Simulation summary

monoclinic Ti3N2O3 (Cm, no. 8), +1% biaxial strain in the (010) plane / r2SCAN / directionally averaged hole effective mass (harmonic mean): 1.015 m_e / strain energy: 1.972 meV per atom / average in-plane stress (σxx + σyy)/2 (tensile > 0): 3.014 GPa
iridarsenite (IrAs2) (P2_1/c, no. 14) / PBEsol / directionally averaged hole effective mass (harmonic mean): 0.484 m_e
Zr3GeO8 (I-42m) / PBEsol / directionally averaged hole effective mass (harmonic mean): 1.892 m_e
monoclinic HfZrTi2O8 (P2, no. 3) / r2SCAN / directionally averaged hole effective mass (harmonic mean): 1.665 m_e
rhombohedral YSc2Al2N5 (R-3m, no. 166) / PBEsol / directionally averaged hole effective mass (harmonic mean): 0.440 m_e / modulus of rigidity (Hill average): 134.3 GPa / Young's modulus E in the Hill approximation: 333.2 GPa / elastic constant C11: 406.9 GPa / elastic constant C12: 130.2 GPa
tetragonal Y2ScAlO6 (P4/mmm, no. 123) / PW91 / directionally averaged hole effective mass (harmonic mean): 0.845 m_e
MoSSe, 2D sheet, +0.8% uniaxial strain in its plane, at right angles to a shortest lattice vector / GFN1-xTB (tight binding) / directionally averaged hole effective mass (harmonic mean): 1.410 m_e / strain energy: 0.478 meV per atom / σ2D (uniaxial, tensile positive): 0.591 N/m
monoclinic YLuO3 (P2_1/m, no. 11) / PBEsol / directionally averaged hole effective mass (harmonic mean): 0.814 m_e / modulus of rigidity (Hill average): 49.33 GPa / Young's modulus E in the Hill approximation: 134.1 GPa / Poisson's ratio νH in the Hill approximation: 0.359 / longitudinal sound velocity vl (polycrystalline): 5.247 km s⁻¹
trigonal SnSi5C6 (P3m1, no. 156), +3% uniaxial strain along [11-20] / GFN1-xTB (tight binding) / directionally averaged hole effective mass (harmonic mean): 1.153 m_e / strain energy: 10.81 meV per atom / uniaxial tensile stress (negative in compression): 9.835 GPa
tetragonal LaSi2NbO8 (I-4m2, no. 119) / PBEsol (remark: doubtful) / directionally averaged hole effective mass (harmonic mean): 1.318 m_e
Ag2PbO2 (C2/c), -1.5% biaxial strain in the (001) plane / PBE (remark: doubtful) / directionally averaged hole effective mass (harmonic mean): 1.031 m_e
monoclinic Sn2SiS4 (P2_1/c, no. 14), +4.5% uniaxial strain along [010] / r2SCAN / directionally averaged hole effective mass (harmonic mean): 2.151 m_e
ScGa2AlN4 (Pm) / PBE / directionally averaged hole effective mass (harmonic mean): 2.314 m_e
orthorhombic BaPbZr2O6 (Pmm2, no. 25) / r2SCAN (remark: doubtful) / directionally averaged hole effective mass (harmonic mean): 1.701 m_e
tetragonal SrSnO3 (P4/mbm, no. 127), -2.25% biaxial strain in the (001) plane / PBEsol / directionally averaged hole effective mass (harmonic mean): 0.978 m_e
rhombohedral ScBi2FeO6 (R3, no. 146), +1% biaxial strain in the (0001) plane / PBE / directionally averaged hole effective mass (harmonic mean): 3.306 m_e / largest atomic spin magnetic moment: 3.926 μB / strain energy: 1.989 meV per atom / average in-plane stress (σxx + σyy)/2 (tensile > 0): 2.526 GPa
orthorhombic MgSiN2, +1.6% biaxial strain in the (001) plane / PBE / directionally averaged hole effective mass (harmonic mean): 1.408 m_e / strain energy: 6.433 meV per atom / average in-plane stress (σxx + σyy)/2 (tensile > 0): 5.886 GPa
rhombohedral Li8PtO6 (R-3, no. 148), at 2.5 GPa / PBEsol / directionally averaged hole effective mass (harmonic mean): 2.426 m_e
monoclinic HfSi3O8 (P2, no. 3), -0.75% biaxial strain in the (001) plane / LDA (remark: doubtful) / directionally averaged hole effective mass (harmonic mean): 1.944 m_e
rhombohedral MgCd3SSe3 (R3m, no. 160) / PBEsol / directionally averaged hole effective mass (harmonic mean): 0.258 m_e
tetragonal CdF2 (P4_2/mnm, no. 136), -1.2% biaxial strain in the (001) plane / PBE (remark: doubtful) / directionally averaged hole effective mass (harmonic mean): 1.536 m_e
monoclinic ordered GeS0.25Se0.75 (Pm, no. 6), at 1 GPa / LDA (remark: doubtful) / directionally averaged hole effective mass (harmonic mean): 0.487 m_e
tetragonal YSc2InN4 (I-4m2, no. 119) / PBE / directionally averaged hole effective mass (harmonic mean): 0.394 m_e
cubic CsPbBr3 (Pm-3m, no. 221), +0.75% shear strain between [001] and [110] / PBE+SOC (remark: doubtful: the differences between the cells may be largely numerical noise or rounding) / directionally averaged hole effective mass (harmonic mean): 0.121 m_e [experiment: unstrained CsPbBr3 (Pnma): hole mass = 0.26 m_e (angle-resolved photoelectron spectroscopy)]